DFT results

| formula | symmetry | system | functional | remark | result | observed |
|---|---|---|---|---|---|---|
| YPt2Ga2 | I4/mmm, #139 | - | PET-OMAD-S (machine-learned potential) | - | volume 17.6 Å³/atom | - |
| MgZnSSe | R3m, #160 | - | MACE-MPA-0 (machine-learned potential) | - | volume 23.6 Å³/atom | - |
| A15 Ta | - | (001) face, 8.5 Å film | EAM (force field) | - | surface energy 1.89 J/m2 | Ta (phase not stated): mean surface energy 2.5 J/m² (at melting point) |
| CuI | P3m1, #156 | Te at the I position (site 3 of 6), 5.56% Te | DFT (LDA) | doubtful: the moment doesn't fit the electron count, so bands are partly filled on this k-mesh | net spin moment of the cell 0.555 μB; largest spin moment on one atom 0.138 μB | - |
| CuZnO2 | P3m1 | - | AM05 | - | density of states within about 0.4 eV of the Fermi level 0.760 states/eV per atom | - |
| Fe4Pt4NiPd3 | P1 | - | DFT-PBE | - | magnetic moment 1.26 μB/atom | - |
| arsenopyrite-type RuSbS | - | (001) face, 8.6 Å film | PET-OMAD-S (machine-learned potential) | - | surface energy 1.12 J/m2 | - |
| Bi2Te2Se | R-3m | sheet, 2 layers | GLLB-SC | - | computed smallest direct gap 0.934 eV | bulk Bi2Te2Se (tetradymite, rhombohedral, R-3m): band gap 0.26 eV (powder, 300 K, diffuse reflectance FT-IR) |